First-principles data

- Al4Ni3Ti (I4/mmm): PBEsol calculated band gap 0.00 eV
- Ti3S2SeTe3 (R3): rev-vdW-DF2 calculated band gap 0.00 eV
- Ti3ZrB2 (Cm): HISS calculated band gap 0.00 eV
- TaIrSi (Pnma), (001) surface, 3.6 Å film: HSE06 calculated band gap 0.00 eV
- Cr2SrKRbO8 (R3m): revTPSS calculated band gap 3.09 eV
- Ru2AgCu3 (Amm2), (010) surface, 5.0 Å film: PBEsol calculated band gap 0.00 eV
- Al4Ag2La3, (001) film, about 8 Å thick (on the ordered crystal's own axes), with In for the outermost Al: HSE12s calculated band gap 0.00 eV
- ReMo3TaS10 (Cm): HSE12s calculated band gap 0.46 eV
- Zn2NI(100) surface (Pnma), 9.5 Å film: HISS calculated band gap 2.85 eV
- Nb2SnO6(001) surface (C2/c), 11.1 Å film: HSE06 calculated band gap 3.25 eV; vs measured: bulk Nb2SnO6 (C2/c): optical gap 2.3 eV (powder, diffuse reflectance)
- BaCF (C2/m), (010) surface, 4.3 Å film: PBEsol calculated band gap 2.96 eV
- SnAuPd4(110) surface (C2/m), 10.7 Å film: HSE06 calculated band gap 0.00 eV
- cubic Laves phase Pt2Eu: vdW-DF-cx+U+SOC calculated band gap 0.00 eV
- CrRu2 (C2/m), (100) surface, 18.5 Å film: HSE06 calculated band gap 0.00 eV
- AlInS3 (R3c): GW (G₀W₀@PBE) calculated band gap 2.45 eV
- W2S3Te (P2/m), sheet, 1 layer: rev-vdW-DF2 calculated band gap 1.51 eV
- In4RhLa3 (Im-3m): HSE06 calculated band gap 0.00 eV
- TiRb2F5(010) surface (Immm), 6.3 Å film: HSE06 calculated band gap 1.68 eV
- Ag2AuPt (R-3m): r²SCAN+rVV10 calculated band gap 0.00 eV
- VTa3Hf2C6(100) surface (C2/m), 9.4 Å film: PBEsol calculated band gap 0.00 eV
- CsKO (C2/m), (001) surface, 6.8 Å film: HISS+SOC calculated band gap 1.95 eV
- CuIrLaCa (Amm2): r²SCAN+SOC calculated band gap 0.00 eV
- ZnNa2SiSe4(100) surface (I-4), 16.6 Å film: LDA calculated band gap 2.15 eV
- Sn6Pb2Se5S3 (Cm): HSE06 calculated band gap 0.89 eV
- LaSF (P-6m2), (11-20) surface, 16.4 Å film: vdW-DF-cx calculated band gap 1.78 eV; vs measured: bulk LaSF (P4/nmm): band gap 2.8 eV (optical absorption edge)
- Ga3NP2 (I-4m2): HSEsol calculated band gap 1.02 eV
- Cd2Rb3KCl4Br4 (Amm2): HSE06 calculated band gap 4.06 eV
- scheelite-type VGdO4(001) surface, 5.6 Å film: PBEsol+SOC calculated band gap 2.88 eV
- Zn2AuMg (I4/mmm): HSE06 calculated band gap 0.00 eV
- CaKAs(100) surface (P4/nmm), 7.6 Å film: TASK calculated band gap 2.53 eV
- Ga4SiO8 (C2/m): PBEsol+D3(BJ) calculated band gap 2.70 eV
- LuYF6 (Fm-3m): HSE06@PBE calculated band gap 9.29 eV